{"formula": "SnPbS2", "sg": "No. 99", "xc": "vdW-DF-cx", "E_form [eV atom⁻¹]": -0.5}
{"formula": "Ru2HgSi", "sg": "No. 123", "case": "+2.4% axial strain along [110] at fixed cross-section", "xc": "LAK", "DOS near E_F (about ±0.2 eV) [states/eV per atom]": 0.977, "mean Fermi velocity ⟨v_F⟩ [10⁵ m/s]": 3.319}
{"formula": "NaCl-type iron mononitride", "case": "same cell size and shape as VN", "xc": "PW91", "total magnetic moment per atom [μ_B/atom]": 1.2}
{"formula": "GaAlNSb", "sg": "R3m", "xc": "PBE", "volume [A^3/atom]": 20}
{"formula": "Nb4CN3", "sg": "No. 38", "case": "P-6m2 ordering", "xc": "PBEsol", "DOS near E_F (about ±0.4 eV) [states/eV per atom]": 0.339}
{"formula": "Ge2HfSnO6", "sg": "No. 123", "xc": "PBE", "E_form [eV atom⁻¹]": -1.6}
{"formula": "Sn3PtS8", "sg": "No. 166", "xc": "vdW-DF", "volume [A^3/atom]": 25}
{"formula": "Co4HfZrSi4", "sg": "No. 12", "case": "biaxially strained by -0.8% in the (001) plane", "xc": "PBEsol", "DOS near E_F (about ±0.2 eV) [states/eV per atom]": 0.523, "strain energy per atom [meV/atom]": 2.136, "half-trace of the in-plane stress tensor (compression negative) [GPa]": -3.097}
{"formula": "HfZrNbN3", "sg": "No. 156", "case": "biaxially strained by +1.2% in the (10-10) plane", "xc": "PET-MAD-S 1.6 (machine-learned potential)", "strain energy per atom [meV/atom]": 3.793, "half-trace of the in-plane stress tensor (compression negative) [GPa]": 4.283}
{"formula": "CdHg5Te6", "sg": "P31m", "xc": "PBEsol", "volume [A^3/atom]": 35}
{"formula": "Ag3PO3", "sg": "R3c", "xc": "MACE-MPA-0 (machine-learned potential)", "Voigt–Reuss–Hill shear modulus [GPa]": 14.81, "Hill-averaged Young's modulus [GPa]": 41.59, "stiffness matrix element C11 [GPa]": 91.86, "stiffness matrix element C12 [GPa]": 54.94, "stiffness matrix element C13 [GPa]": 55.67, "stiffness matrix element C33 [GPa]": 151.2}
{"formula": "AlGaO3", "sg": "Cm", "xc": "HSEsol", "computed E_g (direct) [eV]": 4.846, "expt.": "AlGaO3 (alloy, R-3c): band gap = 6.45 eV (film, XPS energy-loss onset)"}
{"formula": "Ca3Sc2N4", "sg": "No. 15", "xc": "PBE", "electron band mass [m0]": 1.22}
{"formula": "Na6LiAgS4", "sg": "No. 12", "case": "biaxially strained by +2% in the (010) plane", "xc": "PBEsol", "longest Na–neighbour distance in the first coordination sphere [Å]": 3.516, "perpendicular strain ε_⊥ along the (010) normal [%]": -1.829}
{"formula": "La2ScAlO6", "sg": "No. 148", "case": "biaxially strained by +1.6% in the (0001) plane", "xc": "HSEsol", "computed E_g (direct) [eV]": 6.013}
{"formula": "MoAg", "sg": "No. 65", "xc": "PBEsol", "DOS near E_F (about ±0.2 eV) [states/eV per atom]": 0.691, "mean Fermi velocity ⟨v_F⟩ [10⁵ m/s]": 5.632}
{"formula": "AgNiPCl", "sg": "No. 160", "xc": "SevenNet-0 (machine-learned potential)", "volume [A^3/atom]": 16}
{"formula": "RuCo2PdSi8", "sg": "No. 123", "case": "at a pressure of 4 GPa", "xc": "PBE", "volumetric strain [%]": -2.433}
{"formula": "WSSe", "sg": "P-6m2", "xc": "GFN1-xTB (tight binding)", "Voigt–Reuss–Hill shear modulus [GPa]": 39.56, "Hill-averaged Young's modulus [GPa]": 97.10, "stiffness matrix element C11 [GPa]": 195.6, "stiffness matrix element C12 [GPa]": 29.87, "stiffness matrix element C13 [GPa]": 12.09}
{"formula": "HfZr2Ti2N5", "sg": "No. 166", "xc": "SevenNet-l3i5 (machine-learned potential)", "incompressibility [GPa]": 243}
{"formula": "ordered Hf0.25Zr0.75O2", "sg": "No. 115", "xc": "PBE", "computed E_g (direct) [eV]": 4.157}
{"formula": "NbNiAl2", "sg": "No. 119", "case": "[110]–[001] shear strain: +3%", "xc": "PBEsol", "computed bandgap [eV]": 0.0}
{"formula": "La7Pt3", "sg": "No. 186", "xc": "PBE", "DOS near E_F (about ±0.4 eV) [states/eV per atom]": 1.193}
{"formula": "vanadium dioxide(B)", "sg": "No. 12", "case": "[010]–[100] shear strain: +6.75%", "xc": "PBE", "average nearest-neighbor distance [Å]": 1.816, "shortest bond length from O to its first coordination sphere [Å]": 1.700, "longest O–neighbour distance in the first coordination sphere [Å]": 2.108}